Computed values

## TaRu$_2$Al (P4/mmm)
MACE-MPA-0 (machine-learned potential) results
G$_{Hill}$: 132.0 GPa
E$_{VRH}$: 340.2 GPa
C11: 448.9 GPa
C12: 174.1 GPa
C13: 168.5 GPa
C33: 495.9 GPa

## GaP
PET-OMat-S+D3(BJ) (machine-learned potential) results
average volume per atom: 20 Å3/atom
experiment: volume 20.24 Å³/atom (diffraction)

## La$_6$In$_8$ICl (I4/m)
r2SCAN+D4 results
average DOS within approximately ±0.4 eV of the Fermi level: 0.385 states/eV per atom

## BiSbSeTe$_2$ (R3m)
HSE06@PBE results
remark: doubtful: the gap is so narrow that the bands may be crossed or inverted
calculated minimum direct band gap: 0.042 eV

## YBiTe$_3$ (R3m)
HSE06@PBE results
calculated energy band gap: 1.2 eV

## Li2PbGeSe4 (I-4), Sb substituting for Pb, 1 in 4
PBE+D3(BJ) results
remark: doubtful: it includes the strain energy of another functional's geometry
substitution energy: 1.4 eV

## SbAs$_3$P$_4$ (P1)
PBE+D3(BJ) results
B$_0$: 40 GPa

## ordered PbS$_{0.5}$Se$_{0.5}$ (P4/nmm), (100)-oriented surface, thickness t = 8.6 Å
r2SCAN results
electron affinity χ: 3.3 eV

## scotlandite (PbSO$_3$), (010)-oriented surface, thickness t = 10.6 Å
PBEsol results
E$_{vac}$ − E$_{VBM}$: 6.1 eV

## K$_3$P (P6$_3$/mmc)
PBE results
average volume per atom: 36 Å3/atom

## fcc Y (Fm$\bar{3}$m)
optB88-vdW results
average DOS within approximately ±0.4 eV of the Fermi level: 1.587 states/eV per atom

## Si$_3$GeSn$_2$ (Imm2), (100)-oriented surface, slab thickness 8.2 Å, H-passivated
LDA results
calculated minimum direct band gap: 0.677 eV

## SrLa, (11-20) film, about 12 Å thick, with Ca for the outermost Sr
PBEsol results
average DOS within approximately ±0.2 eV of the Fermi level: 1.868 states/eV per atom

## In$_2$AlGaP$_4$ (Cm), (010)-oriented surface, thickness t = 4.0 Å
PBE results
electron affinity χ: 3.6 eV

## ZrO2 (P42/nmc), Nb substituting for Zr, 1 in 8
LDA results
lattice constant a: 3.553 angstrom
unit cell dimension c: 5.073 angstrom
average distance from the dopant site to its 8 nearest neighbors: 2.179 angstrom
ΔV/V (per-atom volumes): -0.795 %

## In$_2$GaAl$_2$P$_5$ (Cm), neutral native indium interstitial (In$_{i}$), 30 atoms/cell
PBEsol results
displacement d$_{max}$ of the most displaced host atom: 2.298 angstrom

## Sn3S2Se4 (C2/m), sheet, 1 layer
PBE+D3(BJ) results
calculated energy band gap: 0.9 eV

## Al2Cu, (101) film, about 10 Å thick, with Ru for the outermost Cu
PBEsol results
calculated energy band gap: 0.0 eV

## MnPdTe$_2$ (P$\bar{3}$m1), (11$\bar{2}$0)-oriented surface, thickness t = 4.1 Å
PW91 results
average DOS within approximately ±0.2 eV of the Fermi level: 0.655 states/eV per atom
spin polarization around the Fermi energy: 64.61 %
max. atomic spin moment m$_s$: 3.770 μ_B

## PtPd$_2$Ni$_3$Si$_3$ (Amm2), (010)-oriented surface, thickness t = 15.9 Å
PBE results
surface energy γ: 1.6 J/m²

## CoPtSi$_2$ (P2$_1$), (001)-oriented surface, thickness t = 9.6 Å
PBEsol results
remark: doubtful: it includes the strain energy of another functional's geometry
surface energy γ: 1.6 J/m²

## Ti$_2$VN$_3$ (I4/mmm)
r2SCAN+rVV10 results
remark: doubtful: it includes the strain energy of another functional's geometry
E$_{form}$: -1.8 eV per atom

## BaLaCuBO$_5$ (P4bm)
PBEsol results
average volume per atom: 13 Å3/atom
experiment: volume 12.96 Å³/atom (diffraction)

## ordered AlP$_{0.5}$As$_{0.5}$ (P3m1), (11$\bar{2}$0)-oriented surface, thickness t = 11.9 Å
HSE06 results
electron affinity χ: 3.6 eV

## 4H-GaSe, ultrathin sheet, 2L
LDA results
calculated minimum direct band gap: 1.371 eV
experiment: GaSe (P63mc): band gap 2.3 eV (film, 3 layers, 77 K, scanning tunnelling spectroscopy)

## Ta3V3B4 (P2/m)
PBEsol results
average DOS within approximately ±0.4 eV of the Fermi level: 0.363 states/eV per atom

## MoSSe (Imm2), ultrathin sheet, layer number N = 1
PBE+D3(BJ) results
average nearest-neighbor distance: 2.442 angstrom
thickness excluding van der Waals radii: 3.390 angstrom
lattice constant a: 3.217 angstrom
unit-cell parameter b: 5.564 angstrom

## Sc2MgO4 (Fd-3m)
PBEsol results
E$_{form}$: -3.4 eV per atom

## MgZn2O3 (Imm2), (010) surface, 4.9 Å film
SevenNet-l3i5+D3(BJ) (machine-learned potential) results
surface energy γ: 1.2 J/m²

## NbC (P6$_3$/mmc), (10$\bar{1}$0)-oriented surface, thickness t = 10.8 Å
r2SCAN results
work function φ: 3.5 eV
experiment: NbC (Fm-3m): work function 4.02 eV (298 K)

## HfMnCoNi (F$\bar{4}$3m), iron substitutional on cobalt (FeCo), 25% Fe-doped
PBE results
average DOS within approximately ±0.4 eV of the Fermi level: 0.842 states/eV per atom
spin polarization around the Fermi energy: -13.61 %
net μ$_{spin}$ per cell: 17.13 μ_B
max. atomic spin moment m$_s$: 3.038 μ_B

## Hf2Sn2S7Te (Cm), neutral Te interstitial, 24-atom cell
PBEsol results
calculated occupied-unoccupied gap: 0.000 eV